Computed values

Within PET-MAD-S 1.6 (machine-learned potential), Ag5Li3 in P4/mmm (-1% equibiaxial strain in (110)) is found to have a V/N of 17.5 A^3/atom.
Within DFT-PBEsol, vanadium digermanide in P6222 is found to have a V/N of 14.3 A^3/atom.
Within MACE-MPA-0 (machine-learned potential), BaGe7P12 in R-3 (-1% equibiaxial strain in (0001)) is found to have a V/N of 21.4 A^3/atom.
In experiments on C4H5N3O2 (P1) at ambient pressure, the volume is 9.69 Å³/atom (105 K, diffraction). Within r²SCAN+D4, C4H5N3O2 in P1 (1.5 GPa) is found to have a V/N of 8.6 A^3/atom.
Experimentally, unstrained C2H8FN4O4P (Cc) has a volume of 9.40 Å³/atom (120 K, diffraction). Within r²SCAN+D3(BJ), C2H8FN4O4P in Cc (ε_[001] = -2.4%, uniaxial) is found to have a V/N of 9.0 A^3/atom.
Within r²SCAN+D3(BJ), HfS5 in Cmcm is found to have a V/N of 21.8 A^3/atom.
Within DFT-r2SCAN, Pt3Ni4Ge4 in P3m1 (ε_[0001] = +1.6%, uniaxial) is found to have a V/N of 14.3 A^3/atom.
Nb4W2AgCu in R-3m was studied in DFT-PBEsol, where its V/N equals 16.4 A^3/atom.
Within PET-OMat-S (machine-learned potential), Fe7Pt in Cmmm (-2% equibiaxial strain in (010)) is found to have a V/N of 12.0 A^3/atom.
Na2Li4UO6 in P-3m1 was studied in MACE-MPA-0 (machine-learned potential), where its V/N equals 13.8 A^3/atom.
Within SevenNet-0 (machine-learned potential), BaBiSe2F in P4/nmm (ε_[110] = +1%, uniaxial) is found to have a V/N of 27.9 A^3/atom.
V3FeCo4 in I4/mmm was studied in MACE-MPA-0 (machine-learned potential), where its V/N equals 11.4 A^3/atom.
Within DFT-PBEsol, Ta4Rh in I4/m (+3% equibiaxial strain in (001)) is found to have a V/N of 17.2 A^3/atom.
Pb4SSe2Te in R3m (R3m atomic arrangement with 30% mixed pairs) was studied in DFT-HSE06, where its V/N equals 29.9 A^3/atom.
Within DFT-HSE06, FeBiO4 in I41/a (3 GPa) (remark: doubtful: the run may have ended in a false, metastable or unconverged electronic or spin state) is found to have a V/N of 11.8 A^3/atom.
Within OFR2, PTeSe3 in P21/m (6 GPa) is found to have a V/N of 21.0 A^3/atom.
Ni3Ag3Sn2 in P4mm was studied in PET-OMat-S (machine-learned potential) (remark: doubtful: it relaxed to a cell whose proportions differ from the given one's by over 8%), where its V/N equals 16.1 A^3/atom.
In experiments on unstrained As2S3 (P-1), the volume is 24.42 Å³/atom (diffraction). arsenic(III) sulfide in P-1 (-1% equibiaxial strain in (001)) was studied in r²SCAN+D3(BJ), where its V/N equals 24.2 A^3/atom.
Within DFT-PBEsol, Gd2AgZn in P4/mmm (+2% equibiaxial strain in (001)) is found to have a V/N of 23.1 A^3/atom.
SrAg3Al2 in P6/mmm (ε_[0001] = -3%, uniaxial) was studied in MACE-MPA-0 (machine-learned potential), where its V/N equals 21.3 A^3/atom.
CoRu2 in Cmcm was studied in DFT-HSE06, where its V/N equals 12.2 A^3/atom.
C8H8O2Te2 in P-1 was studied in rVV10, where its V/N equals 11.5 A^3/atom.
ZrTiPd2Cu2Al2 in P-4m2 was studied in DFT-r2SCAN, where its V/N equals 15.0 A^3/atom.
Within DFT-HSE06, Mg4PdCu3 in P4/mmm is found to have a V/N of 15.8 A^3/atom.